trigonal ordered Si0.5Ge0.5 (P3m1, No. 156), neutral hydrogen at an interstitial site, 32-atom host supercell, Ge-rich regime | optB86b-vdW (remark: doubtful: it includes the strain energy of another functional's geometry) | formation energy 1.70 eV
permingeatite (Cu3SbSe4) | PBEsol | average DOS within approximately ±0.4 eV of the Fermi level 0.393 states/eV per atom
diaspore (HAlO2) (Pnma), (010) surface, 7.1 Å film | PBE | computed energy band gap 3.94 eV
CeNi2B2C (I4/mmm), (100) surface, 5.4 Å film | rev-vdW-DF2 | electron work function 4.09 eV
rhombohedral BiI3 (R-3, No. 148), nanosheet, 1-layer | r²SCAN+D3(BJ) | E_vac − E_VBM 6.76 eV [experiment: BiI3 (R-3): ionisation energy = 6 eV (film, ultraviolet photoelectron spectroscopy)]
hexagonal Li3P (P63/mmc), (10-10) surface, 3.6 Å film | PBEsol | conduction band minimum below the vacuum level 2.20 eV
hexagonal CoRh (P63/mmc, No. 194) | MACE-MPA-0 (machine-learned potential) | lowest optical-branch frequency at the BZ center (negative for an imaginary mode) 88.22 cm^-1
InAl5Sb6 (C222), neutral H interstitial, 24-atom cell, from the pure elements | TPSS (remark: doubtful: it includes the strain energy of another functional's geometry) | formation energy 1.23 eV
MgZn2O3 (P3m1), neutral Li interstitial, 48-atom cell, from the pure elements | MACE-MPA-0 (machine-learned potential) | formation energy 0.00 eV
W, (1 1 1) surface, 16.4 Å thick film | PBEsol | electron work function 4.27 eV [experiment: work function = 4.47 eV (single crystal, (111) face, clean surface)]
L10-ordered GaMn | PBE | unit-cell parameter a 2.717 Å | cell parameter along the c axis 3.656 Å | crystallographic density Dx 7.673 g/cm^3 | mean NN distance 2.652 Å | min. internuclear distance 2.652 Å
Al3AsSb2 (Imm2), neutral Sb-on-As antisite, 30-atom cell, from the pure elements | MACE-MPA-0+D3(BJ) (machine-learned potential) | formation energy 0.65 eV
hexagonal ordered Hf0.25Zr0.75N (P-6m2, No. 187), (11-20) surface, 6.3 Å thick film | vdW-DF | electron work function 3.21 eV
orthorhombic Cd2SeTe2Zn (Imm2, No. 44), (0 1 0) surface, 10.9 Å thick film | PBE0@PBE | computed Eg^dir 2.631 eV
trigonal ordered Sn0.25Ge0.75 (P3m1, No. 156) | PBE | computed energy band gap 0.00 eV
monoclinic NaOH (P21/m), (010) surface, 11.8 Å film | PBEsol | E_vac − E_VBM 3.97 eV
CsCl-type CsI (Pm-3m), neutral I vacancy, 32-atom cell, Cs-rich | PET-OMat-S (machine-learned potential) | formation energy -0.11 eV
monoclinic CdS2Se2Zn3 (Pm, No. 6) | PBE | crystallographic density Dx 4.724 g/cm^3 | mean NN distance 2.433 Å | unit-cell parameter a 6.997 Å | lattice parameter b 4.022 Å | cell parameter along the c axis 7.029 Å | β (conventional cell) 109.5 degrees
monoclinic BaSSe (Cc, No. 9), (0 1 0) surface, 9.9 Å thick film | PBE | mean NN distance 2.561 Å | geometric slab thickness excluding atomic radii 8.050 Å | min. internuclear distance 2.259 Å
Ge2NbTiO8 (C222) | PBEsol (remark: doubtful) | average DOS within approximately ±0.4 eV of the Fermi level 0.327 states/eV per atom | spin polarization around the Fermi energy 35.12 %
orthorhombic Cd2Te3Zn (Imm2, No. 44), (0 1 0) surface, 13.5 Å thick film | HSE06@PBE | computed energy band gap 2.06 eV
tetragonal MgO6Ta2 (P42/mnm, No. 136) | PBE | unit-cell parameter a 4.774 Å | cell parameter along the c axis 9.253 Å | crystallographic density Dx 7.594 g/cm^3 | mean NN distance 2.005 Å | min. internuclear distance 1.988 Å [experiment: a = 4.719, c = 9.2 Å (tri-rutile, powder, diffraction)]
orthorhombic NiPdSi2 (Pmn21, No. 31), (1 0 0) surface, 6.8 Å thick film | r2SCAN | surface energy γ 1.65 J/m²
ScAl2N3 (Cmc21) | LDA (remark: doubtful: it includes the strain energy of another functional's geometry) | AlN–ScN mixing energy (P63mc endmembers as reference) 88.52 meV per atom
hexagonal BCoHf (P-62m, No. 189) | LDA | cell volume per atom 11.2 Å^3/atom
GeSi2N4 (Pm), Ga substituting for Ge (site 1 of 2), 1 in 4 | r2SCAN | unit-cell parameter a 7.770 Å | lattice parameter b 2.966 Å | cell parameter along the c axis 7.773 Å | average distance from the impurity site to the 4 nearest atoms 1.859 Å | atomic volume change ΔΩ/Ω0 0.903 %
Al4P3As (P-4m2), neutral P-on-Al antisite (next to 4 P), under +1.5% of biaxial strain in the (001) plane, 32-atom cell | PBE (remark: doubtful) | net spin magnetisation per cell 0.218 Bohr magnetons | maximum local spin moment 0.026 Bohr magnetons
tetragonal Au (I4/mmm, No. 139), (1 0 0) surface, 11.9 Å thick film | LDA | surface energy γ 1.55 J/m² [experiment: Au (Fm-3m): mean surface energy = 1.41 J/m² (near melting point)]
Sn5S7Se3 (Cm) | PBE+D3(BJ) | average layer-to-layer distance 5.887 Å
NiAl, (110) film, about 8 Å thick, with Mn for the outermost Al | PBE | average DOS within approximately ±0.2 eV of the Fermi level 0.624 states/eV per atom | spin polarization around the Fermi energy -18.87 % | maximum local spin moment 3.744 Bohr magnetons
cubic AlMo6Pt (Pm-3, No. 200) | r2SCAN (remark: doubtful: the average over energy may be far from the value at the Fermi level itself, and can even change the other way) | average DOS within approximately ±0.4 eV of the Fermi level 0.616 states/eV per atom
SnSi5C6 (P3m1), neutral Si-on-Sn antisite, 48-atom cell | HSE06@PBE | computed largest spacing between adjacent energy levels near the Fermi level 2.071 eV | computed occupied-unoccupied gap 2.071 eV